Within PBEsol, TaCo2 [Fd-3m] (+1% biaxial strain in the (111) plane, other dimensions held) is found to have an average distance from each atom to its closest neighbor of 2.487 Å, a shortest Ta–X distance (X in the first shell) of 2.752 Å and a distance from Ta to its farthest first-shell neighbor of 2.895 Å. Sn2GeSeTe2 [P-3m1, trigonal] (-0.8% biaxial strain in the (0001) plane) was studied in r2SCAN, where its calculated energy gap equals 0.0 eV. Within Stillinger-Weber (force field), ordered Cd0.75Hg0.25S [P3m1, trigonal] (+2% uniaxial strain along [11-20]) is found to have a volume of 25 Å³ per atom. Tl3BiF6 (thallium bismuth fluoride) [Fm-3m, cubic] (at 1 GPa) was studied in PBE0, where its calculated energy gap equals 3.3 eV. vanadium(II) selenide [P6_3/mmc, hexagonal] was studied in WC (remark: not the ground state), where its magnetic moment per atom equals 1.1 Bohr magnetons per atom. hexagonal WO3 [P6/mmm] (-3% biaxial strain in the (10-10) plane) was studied in GLLB-SC, where its calculated lowest direct bandgap equals 2.793 eV. When unstrained WO3 (P21/c) is measured, the smallest direct gap is 3.5 eV (direct optical gap, photoelectrochemical). Within PET-MAD-S 1.6 (machine-learned potential), molybdenum diboride [P6_3/mmc, hexagonal] (+1.5% uniaxial strain along [1-100]) is found to have an elastic strain energy of 2.944 meV/atom and a σ (uniaxial, tension positive) of 6.776 GPa. Within PET-OMat-S (machine-learned potential), ordered Cd1.5Zn1.5As2 [P-42m, tetragonal] (remark: without LO-TO splitting) is found to have a top zone-centre optical mode of 171 cm⁻¹. Within PET-OMat-S (machine-learned potential), Ru2IrNi intermetallic [Pmm2, orthorhombic] (+1.5% uniaxial strain along [100], other dimensions held) is found to have an elastic strain energy of 4.119 meV/atom and a σ (uniaxial, tension positive) of 6.405 GPa. CrFeCo4Ge2 (chromium iron cobalt germanide) [R-3m, rhombohedral] (+2% biaxial strain in the (0001) plane, other dimensions held) was studied in PBEsol, where its average distance from each atom to its closest neighbor equals 2.438 Å, its shortest Ge–X distance (X in the first shell) equals 2.438 Å and its distance from Ge to its farthest first-shell neighbor equals 2.897 Å. Mo4Cr2CN5 [P3m1] was studied in PBE, where its DOS within ~0.4 eV of EF equals 0.543 states/eV per atom. Within PET-OMat-S (machine-learned potential), VFe2Al [I4/mmm] (on the lattice of MnFe2Al) is found to have an incompressibility of 224 GPa. Within PBE, W3Pt [Pm-3m] is found to have a D_calc of 19.53 g/cm³, an average distance from each atom to its closest neighbor of 2.821 Å, a cell parameter a of 3.989 Å and a ⟨dNN⟩ (W site, 12-fold coordination) of 2.821 Å. Within PBEsol, ordered AgIn0.5Ga0.5Se2 [I-4, tetragonal] (-2.4% biaxial strain in the (110) plane) (remark: doubtful: the gap is so narrow that the bands may be crossed or inverted) is found to have a calculated lowest direct bandgap of 0.166 eV. In the lab, unstrained AgIn0.5Ga0.5Se2 (alloy, I-42d) shows a band gap of 1.4 eV (optical transmission edge). boron nitride [Fm-3m, cubic] was studied in HSEsol, where its calculated lowest direct bandgap equals 7.242 eV. In experiments on BN (hexagonal (h-BN), P63/mmc), the smallest direct gap is 6.4 eV (film, 300 K, photocurrent spectroscopy). bismoclite (bismuth(III) oxychloride) was studied in LDA, where its volume equals 18 Å³ per atom. In the lab, BiOCl (P4/nmm) shows a volume of 18.49 Å³/atom (293 K, diffraction). Ru3Co intermetallic [Imm2, orthorhombic] (+3% uniaxial strain along [010]) was studied in LDA, where its DOS within ~0.2 eV of EF equals 1.149 states/eV per atom, its Fermi-surface average of vF equals 3.739 10⁵ m/s and its largest local spin magnetic moment μ_spin equals 0.000 Bohr magnetons. fluorite cadmium difluoride was studied in MACE-MPA-0 (machine-learned potential), where its GH equals 23.21 GPa, its Hill Young's modulus EH equals 63.96 GPa, its elastic stiffness constant C11 equals 149.9 GPa, its elastic stiffness constant C12 equals 55.99 GPa, its elastic stiffness constant C44 equals 13.88 GPa and its VRH Poisson's ratio equals 0.378. When it is measured, the shear modulus is 33 GPa, the C11 is 184 GPa (fluorite, single crystal, 295 K), the C12 is 67 GPa (cubic), the C44 is 21.7 GPa (fluorite, single crystal, 300 K, ultrasonic) and the Poisson's ratio is 0.358 (fluorite, 295 K, Hill average of single-crystal constants, ultrasonic pulse). Within Buckingham (force field), anatase titanium(IV) oxide (+0.5% uniaxial strain along [110]) is found to have a volume of 11 Å³ per atom. Experimentally, unstrained TiO2 (I41/amd) has a volume of 11.35 Å³/atom (298 K, diffraction). Within r²SCAN+rVV10, MgCdHgSe3 (magnesium cadmium mercury selenide) [P3m1, trigonal] is found to have a volume of 28 Å³ per atom. Within revPBE, Sr4Bi2O (strontium bismuth oxide) [I4/mmm, tetragonal] is found to have a calculated energy gap of 1.0 eV. Within PBE, Y2CoIn8 intermetallic [P4/mmm, tetragonal] is found to have a calculated band gap on the k-point mesh, which may exceed the true gap (0 if below 0.1 eV) of 0.00 eV. Sn2GeSiO8 [Cmm2] (-1% biaxial strain in the (001) plane) was studied in AM05, where its CBM effective mass equals 0.21 m_0. Within SevenNet-0 (machine-learned potential), Pb2RuSnO6 [P4/mmm] is found to have a volume of 13 Å³ per atom.